{"compound": "TaPmBr8", "space_group": "P2/c, no. 13", "method": "r2SCAN+rVV10", "volume [Å³ per atom]": 33.7}
{"compound": "Mo2Au2CoTe5", "space_group": "R-3m, no. 166", "method": "r2SCAN+rVV10", "volume [Å³ per atom]": 24.4}
{"compound": "MoIn2O5", "space_group": "Immm, no. 71", "method": "r2SCAN+U", "volume [Å³ per atom]": 14.4}
{"compound": "In2MgS4", "space_group": "P2/m, no. 10", "method": "r2SCAN+rVV10", "volume [Å³ per atom]": 20.9, "observed": "In2MgS4 (Fd-3m): volume = 21.80 Å³/atom (diffraction)"}
{"compound": "GaRu3Ge2", "space_group": "P4/mmm, no. 123", "method": "r²SCAN", "volume [Å³ per atom]": 13.5}
{"compound": "Au2O3Se3S", "space_group": "P1, no. 1", "method": "r2SCAN+rVV10", "volume [Å³ per atom]": 19.6}
{"compound": "ordered Mg0.2Zn0.8Te", "space_group": "R3m, no. 160", "method": "HSE06+D3", "volume [Å³ per atom]": 28.4}
{"compound": "Sn2Mn2O5", "space_group": "P21/c, no. 14", "method": "r2SCAN+U+rVV10", "volume [Å³ per atom]": 13.6}
{"compound": "CoMgN", "space_group": "Pnma, no. 62", "method": "GGA-PBEsol", "volume [Å³ per atom]": 10.5}
{"compound": "Ta3SrO4", "space_group": "P4mm, no. 99", "method": "r²SCAN", "volume [Å³ per atom]": 13.6}
{"compound": "AlMn3MoAs4", "space_group": "Cmc21, no. 36", "method": "r2SCAN+rVV10", "volume [Å³ per atom]": 17.9}
{"compound": "NbHfLaO5", "space_group": "Pbca, no. 61", "method": "r2SCAN+rVV10", "volume [Å³ per atom]": 12.8}
{"compound": "Co2Ca3O5", "space_group": "R-3m, no. 166", "method": "r2SCAN+U", "volume [Å³ per atom]": 11.9}
{"compound": "Al3LaTe6", "space_group": "C2/c, no. 15", "method": "r2SCAN+rVV10", "volume [Å³ per atom]": 33.1}
{"compound": "Zr2As2Te", "space_group": "P-3m1", "method": "r2SCAN+rVV10", "volume [Å³ per atom]": 23.3}
{"compound": "Cu2SnO5", "space_group": "P1", "method": "r2SCAN+rVV10", "volume [Å³ per atom]": 11.5}
{"compound": "CaCuSnS2", "space_group": "P4/nmm", "method": "r²SCAN", "volume [Å³ per atom]": 21.9}
{"compound": "PtCoMn2", "space_group": "P4/mmm, no. 123", "method": "r²SCAN", "volume [Å³ per atom]": 13.5}
{"compound": "ScPmSiO5", "space_group": "Pbca, no. 61", "method": "r²SCAN", "volume [Å³ per atom]": 12.3}
{"compound": "Ga6PdFe5", "space_group": "Immm, no. 71", "system": "spin-restricted", "method": "r²SCAN", "volume [Å³ per atom]": 12.1}
{"compound": "InPtS4", "space_group": "P-1, no. 2", "method": "r2SCAN+rVV10", "volume [Å³ per atom]": 25.2}
{"compound": "WTi2CoN5", "space_group": "C2/m, no. 12", "method": "r²SCAN", "volume [Å³ per atom]": 10.4}
{"compound": "Pb7C2", "space_group": "R-3m, no. 166", "method": "r²SCAN", "volume [Å³ per atom]": 25.9}
{"compound": "ZnZrN2", "space_group": "I41/amd", "method": "r²SCAN", "volume [Å³ per atom]": 11.6}